With RPBE, we obtain for cubic NbNiAl2 (Fm-3m) (under an applied pressure of 4.5 GPa) a near-Fermi-level density of states (DOS, window half-width ≈ 0.2 eV) of 1.034 states/eV per atom and an average v_F of 2.744 10⁵ m/s.
Calculations on B1 HfC with AM05 yield a near-Fermi-level density of states (DOS, window half-width ≈ 0.2 eV) of 0.144 states/eV per atom, a G_H of 194.5 GPa, a polycrystalline Young's modulus (Hill) of 465.3 GPa, an elastic stiffness coefficient c11 of 553.5 GPa, an elastic stiffness coefficient c12 of 106.3 GPa and an elastic stiffness coefficient c44 of 177.2 GPa. As measured, HfC (Fm-3m) has a shear modulus of 193 GPa (300 K), a Young's modulus of 480 GPa (ceramic), a C11 of 500 GPa, a C12 of 114 GPa (B1 NaCl, 298 K) and a C44 of 180 GPa (B1 NaCl, 298 K).
Calculations on a 2D slab of VSn2PtS8 (under an in-plane biaxial strain of +0.8%) with GGA-PBEsol yield a near-Fermi-level density of states (DOS, window half-width ≈ 0.2 eV) of 0.256 states/eV per atom, a spin polarisation of the electronic states near the Fermi level of 99.42 %, a maximum spin magnetic moment on a single atom of 1.158 μB, an E_strain of 1.325 meV per atom and a mean in-plane 2D stress (positive = tensile) of 0.693 N/m.
Calculations on trigonal Ge2SbGaTe5 (P3m1) (under biaxial strain of +1.5% in the (0001) plane) with LDA+SOC (remark: doubtful) yield a near-Fermi-level density of states (DOS, window half-width ≈ 0.2 eV) of 0.291 states/eV per atom.
With r²SCAN, we obtain for Fe2Pt3Pd3 (P4mm) (on the lattice of Fe2Pt3Ni3) a near-Fermi-level density of states (DOS, window half-width ≈ 0.2 eV) of 0.717 states/eV per atom, a spin polarisation of the electronic states near the Fermi level of -35.34 % and a maximum spin magnetic moment on a single atom of 3.330 μB.
With LDA, we obtain for hexagonal Ir6TiSi2 (P-6) (under an applied pressure of 9 GPa) a near-Fermi-level density of states (DOS, window half-width ≈ 0.2 eV) of 0.819 states/eV per atom.
Calculations on AgAl3 (I4/mmm) with GGA-PBEsol yield a near-Fermi-level density of states (DOS, window half-width ≈ 0.2 eV) of 0.329 states/eV per atom, an average v_F of 13.33 10⁵ m/s, a directionally averaged bare plasma frequency of 10.14 eV, an in-plane Drude plasma frequency of 10.28 eV, a bare c-axis plasma frequency ω_p,c of 9.857 eV and a direction-averaged ρλ of 6.740 10⁻¹⁶ Ω m².
With GGA-PBEsol, we obtain for Cu3Al (P4/mmm) a near-Fermi-level density of states (DOS, window half-width ≈ 0.2 eV) of 0.297 states/eV per atom and an average v_F of 10.73 10⁵ m/s.
Calculations on hexagonal CaCuP (P63/mmc) (uniaxial strain ∥ [0001]: +3%, transverse dimensions constant) with rev-vdW-DF2 yield a near-Fermi-level density of states (DOS, window half-width ≈ 0.2 eV) of 0.184 states/eV per atom.
With GGA-PBE, we obtain for a sheet of NbSe2 (on the lattice of NbS2) a near-Fermi-level density of states (DOS, window half-width ≈ 0.2 eV) of 0.909 states/eV per atom.
With GGA-PBEsol, we obtain for BaHg2As2 (I4/mmm) a near-Fermi-level density of states (DOS, window half-width ≈ 0.2 eV) of 0.379 states/eV per atom.
Calculations on cubic MoSi2 (Fm-3m) with GGA-PBE yield a near-Fermi-level density of states (DOS, window half-width ≈ 0.2 eV) of 0.768 states/eV per atom, an average v_F of 4.443 10⁵ m/s and an energy relative to the P6222 phase of 801.2 meV per atom.
Calculations on CoNiGeSi (Pmc21) (-3% uniaxial strain along [001], other dimensions held) with GGA-PBEsol yield a near-Fermi-level density of states (DOS, window half-width ≈ 0.2 eV) of 0.336 states/eV per atom and a uniaxial stress (tension positive) of -9.777 GPa.
Calculations on hexagonal ordered Nb0.5Ta0.5N (P-6m2) (same cell size and shape as HfTaN2) with LDA yield a near-Fermi-level density of states (DOS, window half-width ≈ 0.2 eV) of 0.209 states/eV per atom and an average v_F of 4.847 10⁵ m/s.
With GGA-PBE, we obtain for Mo6AlSn (Pm-3) a near-Fermi-level density of states (DOS, window half-width ≈ 0.2 eV) of 0.580 states/eV per atom.
Calculations on orthorhombic MoP2 (Cmc21) (applied [100]–[010] shear of +1.5%) with GGA-PBEsol yield a near-Fermi-level density of states (DOS, window half-width ≈ 0.2 eV) of 0.166 states/eV per atom, an E_strain of 1.298 meV per atom and a shear stress τ of 1.926 GPa.